Calculated properties

With HSE06+D3(BJ), we obtain for AsSe<sub>2</sub> [R-3m] a theoretical band gap of 0.00 eV. Calculations on SiSe<sub>2</sub> [P-3m1] (+2.25% biaxial strain parallel to (0001)) with M06-SX yield a theoretical band gap of 1.39 eV. Experiment gives unstrained SiSe2 (phase not stated) a band gap of 2.4 eV. Calculations on PuNi2Si2 [I4/mmm] with DFT (PBEsol) yield a theoretical band gap of 0.00 eV. With HSE06 hybrid DFT, we obtain for gahnite (Al<sub>2</sub>ZnO<sub>4</sub>) (under biaxial strain of +3.6% in the (111) plane, other dimensions fixed) a theoretical band gap of 5.14 eV. With v2-sregTM, we obtain for BaPdSiGe2 [I4mm] (+1.5% (001) biaxial strain) a theoretical band gap of 0.00 eV. Calculations on Co<sub>2</sub>Np [Fd-3m] with HSE12s yield a theoretical band gap of 0.00 eV. Calculations on C<sub>30</sub>H<sub>12</sub>O<sub>4</sub> [P-1] (under 2 GPa) with rVV10 yield a theoretical band gap of 1.22 eV. Experimentally, C30H12O4 (P-1) has an optical gap of 2.2 eV (film, UV-vis absorption onset). Calculations on SnAlTi<sub>4</sub>C<sub>2</sub> [P-6m2] with rVV10 yield a theoretical band gap of 0.00 eV.